Computed values

Within DFT-LDA, monoclinic SSe7W4 (#6) (shear strain of +1.2% between the [010] and [001] directions) is found to have a calculated band gap of 0.8 eV.
Within DFT-LDA, hexagonal Ag4Ge2Zr3 (#189) ((0001)-plane biaxial strain: -1%) is found to have a volume of 18 Å³/atom.
Within r2SCAN+D3(BJ), monoclinic AgAsHgO3 (#9) is found to have a calculated smallest direct gap of 1.952 eV.
Within PBE+U, trigonal Cr5La3O14Sn (#150) is found to have a largest spin moment on one atom of 2.920 μB.
LiScS2 (P3m1) (+2% biaxial strain in the (0001) plane) was studied in PBE+D3(BJ), where its strain normal to the (0001) plane equals -2.227 %.
Within DFT-LDA, monoclinic Al2Ni3Ti3 (#6) ((001)-plane biaxial strain: -1%) is found to have a density of states within about 0.2 eV of the Fermi level of 0.863 states/eV per atom.
rhombohedral Cd2MgSe4Zn (#160) was studied in GGA-PBEsol, where its elastic constant C13 equals 36.71 GPa, its elastic constant C33 equals 89.65 GPa, its elastic constant C44 equals 14.53 GPa, its Poisson's ratio (Hill average) equals 0.354, its longitudinal speed of sound in a polycrystal equals 3.899 km/s and its transverse speed of sound in a polycrystal equals 1.856 km/s.
monoclinic F5Mo2 (#15) was studied in GGA-PBEsol (remark: not the ground state), where its calculated band gap equals 0.4 eV.
Within GGA-PBE, tetragonal PdPtV6 (#123) ((001) biaxial strain, ε_∥ = +1%, ε_⊥ = 0) is found to have a density of states within about 0.2 eV of the Fermi level of 1.346 states/eV per atom, an energy relative to the unstrained cell of 3.570 meV/atom and a mean in-plane stress, positive in tension of 4.173 GPa.
hcp rhenium (#194) was studied in PET-OMat-S (machine-learned potential), where its volume equals 15 Å³/atom. When it is measured, the volume is 14.71 Å³/atom (diffraction).
trigonal N6Nb3Ti2V (#156) ((0001)-plane biaxial strain: +3%) was studied in GGA-PBE, where its density of states within about 0.4 eV of the Fermi level equals 0.569 states/eV per atom.
rhombohedral indium monoselenide (under an applied pressure of 1.5 GPa) was studied in PBE+D3(BJ), where its volume equals 28 Å³/atom.